Simulation summary

According to DFT-PBE, Zr2Zn (I4/mmm) has a stiffness matrix element C13 of 90.08 GPa, a stiffness matrix element C33 of 109.7 GPa, a stiffness matrix element C44 of 66.94 GPa, an orientationally averaged unscreened plasma frequency of 4.197 eV, a basal-plane Drude plasma energy ħω_p of 4.463 eV and an intraband plasma energy for polarisation parallel to the c axis of 3.607 eV.

According to PET-OMAD-S (machine-learned potential), AlSc5N6 (P31m, #157) has a stiffness matrix element C44 of 127.8 GPa, a ν_VRH of 0.303, a speed of sound (longitudinal, polycrystalline) of 8.454 km/s, a transverse wave speed cT in a polycrystalline solid of 4.494 km/s and a Debye characteristic temperature from elastic data of 642.3 K.

At the GW (G0W0@PBE) level, Mo2S3Se (P3m1) (+1% uniaxial strain along [11-20]) shows a calculated band gap Eg of 1.1 eV. When Mo2S3Se (alloy, P63/mmc) is measured, the optical gap is 1.79 eV (1 layer, photoluminescence).

At the DFT-PBEsol level, Bi3Ba4NaO (I4/mcm, #140) (uniaxial strain ∥ [001]: +2%) shows a cell parameter a of 8.656 Å, a cell length c of 17.29 Å, a calculated density of 6.231 g cm⁻³, an avg. NN distance rNN of 2.888 Å, a minimum first-shell coordination distance d_min of Ba of 2.553 Å and a distance from barium to the furthest atom in its first coordination sphere of 2.553 Å.

At the DFT-PBE level, Zr3Si3N8 (Pm, #6) (fixed Ge3Si3N8 cell) shows an avg. NN distance rNN of 1.781 Å and a mean Zr-site bond distance (CN = 4) of 2.009 Å.

At the DFT-PBE level, InB3Sb4 (R3m, #160) (remark: doubtful) shows a DOS near EF (about ±0.2 eV) of 0.291 states/eV per atom.

At the PBE+U level, Ir2VO6 (P4_2/mnm, #136) shows a volume of 11 Å³/atom.

At the DFT (LDA) level, FeMgO2 (Pmmm, #47) ((001) in-plane biaxial strain of -0.5%) shows a largest local spin magnetic moment μ_spin of 3.252 Bohr magnetons, a strain-induced change in total energy of 0.627 meV atom⁻¹ and an average in-plane normal stress (+ tensile, − compressive) of -1.859 GPa.

According to DFT-PBE, NiScP (Pnma, #62) has a DOS near EF (about ±0.4 eV) of 0.277 states/eV per atom.

According to DFT-PBE, GaAl2NP2 (P3m1, #156) (3 GPa) has a relative volume change of -3.057 %.

At the HSE06@PBE level, α-cristobalite silica (P4_12_12, #92) ([110]–[001] shear strain: +2.25%) shows a calculated band gap Eg of 7.4 eV. Measurements on unstrained SiO2 (amorphous, fused silica) find a band gap of 9.0 eV (298 K).

According to GFN1-xTB (tight binding), AgW3S3 (P6_3/m, #176) has a GH of 28.17 GPa, a Young's modulus E in the Hill approximation of 77.52 GPa, a stiffness matrix element C11 of 103.5 GPa, a stiffness matrix element C12 of 78.68 GPa, a stiffness matrix element C13 of 62.75 GPa and a stiffness matrix element C33 of 455.2 GPa.